{"compound": "ordered Al0.25Ga0.75N", "space_group": "P-43m, No. 215", "system": "on the lattice of Sc3AlN4", "method": "WC", "mh* (harmonic average over directions) [m0]": 0.280}
{"compound": "NbWO5", "space_group": "Amm2", "system": "+2.4% biaxial strain in the (001) plane", "method": "SevenNet-0 (machine-learned potential)", "energy difference ΔE with respect to the unstrained lattice [meV per atom]": 19.13, "mean in-plane normal stress in the tension-positive convention [GPa]": 8.468}
{"compound": "Ga2Al4AsPSb4", "space_group": "P3m1, No. 156", "system": "-0.8% biaxial strain in the (0001) plane", "method": "PBE0@PBE", "theoretical band gap [eV]": 1.36}
{"compound": "Pd6Ge2Si", "space_group": "P-62c, No. 190", "method": "PBEsol", "remark": "doubtful: it includes the strain energy of another functional's geometry", "ΔHf [eV per atom]": -0.59}
{"compound": "MnP-type WP", "space_group": "Pnma", "system": "at 3 GPa", "method": "PBE", "volume per atom [Å^3/atom]": 14.5, "measured": "WP (Pnma) at ambient pressure: volume = 14.39 Å³/atom (diffraction)"}
{"compound": "NbMo3As4", "space_group": "Pm", "system": "+1% biaxial strain in the (001) plane, other dimensions held", "method": "PBEsol", "density of states N(E) averaged over approximately EF ± 0.2 eV [states/eV per atom]": 0.588, "energy difference ΔE with respect to the unstrained lattice [meV per atom]": 3.492, "mean in-plane normal stress in the tension-positive convention [GPa]": 3.394}
{"compound": "ZrPtS2Se2", "system": "free-standing 2D crystal", "method": "HSE06", "remark": "doubtful", "E_vac − E_VBM [eV]": 6.26}
{"compound": "anti-Ruddlesden-Popper Ca4Sb2O", "space_group": "I4/mmm", "system": "+1.6% biaxial strain in the (001) plane, other dimensions held", "method": "GLLB-SC", "theoretical direct gap Eg,dir [eV]": 2.432}